CoPd$_3$In$_2$ [#8]; GGA-PBEsol; energy of formation: -0.23 eV per atom
ScIrCoSn [#216]; PET-OMat-S (machine-learned potential); energy of formation: -0.55 eV per atom
ZrWCoSi$_2$ [#119]; rMS-RPBEl (remark: doubtful: it includes the strain energy of another functional's geometry); energy of formation: -0.34 eV per atom
Pt$_2$CuAl [#65]; HSE; energy of formation: -0.81 eV per atom
Pd2NiIn4 [R-3m]; GGA-PBEsol; energy of formation: -0.25 eV per atom
CsCdAs3O6 [R3]; r²SCAN; energy of formation: -1.40 eV per atom
Al6NP4As [P3m1]; TM; energy of formation: -0.48 eV per atom
FePTe$_4$ [#12]; SevenNet-0 (machine-learned potential) (remark: doubtful: it includes the strain energy of another functional's geometry); energy of formation: -0.04 eV per atom
TiP-type HfAs; rVV10; energy of formation: -0.87 eV per atom
PdCu [#166]; AM05 (remark: doubtful: it includes the strain energy of another functional's geometry); energy of formation: -0.06 eV per atom [observed: PdCu (Pm-3m): formation enthalpy -25.3 kJ/mol]
Tl$_4$S$_5$Te [#87]; MS1 (remark: doubtful: it includes the strain energy of another functional's geometry); energy of formation: -0.10 eV per atom
SrAuO$_2$ [#65]; SevenNet-0 (machine-learned potential); energy of formation: -1.50 eV per atom
Ta$_2$NbSiC$_4$ [#156]; rSCAN (remark: doubtful: it includes the strain energy of another functional's geometry); energy of formation: -0.07 eV per atom
NiAgCu$_2$ [#10]; LDA (remark: doubtful: it includes the strain energy of another functional's geometry); energy of formation: 0.16 eV per atom
CrV2NbN4 [R3m]; r²SCAN; energy of formation: -1.05 eV per atom
CaLaFe$_4$Ge$_4$ [#123]; HSE; energy of formation: -0.39 eV per atom
Co2NiGa3 [P4/mmm]; rVV10 (remark: doubtful: it includes the strain energy of another functional's geometry); energy of formation: -0.23 eV per atom
Rb$_2$SrCdP$_2$ [#115]; r²SCAN; energy of formation: -0.69 eV per atom
TiSe$_3$ [#63]; MACE-MPA-0 (machine-learned potential) (remark: doubtful: it includes the strain energy of another functional's geometry); energy of formation: -0.82 eV per atom
ZnIrF$_6$ [#163]; r²SCAN; energy of formation: -2.01 eV per atom
Si$_5$GeSn$_4$ [#160]; HSE (remark: doubtful: it includes the strain energy of another functional's geometry); energy of formation: 0.12 eV per atom
TaW2 [Fd-3m]; PET-OMat-S (machine-learned potential); energy of formation: 0.06 eV per atom
FeAl [#166]; MACE-MPA-0 (machine-learned potential) (remark: not the ground state); energy of formation: -0.15 eV per atom [observed: FeAl (Pm-3m): formation enthalpy -51.1 kJ/mol (298 K)]
ScInPbCl6 [P312]; SevenNet-0 (machine-learned potential); energy of formation: -1.61 eV per atom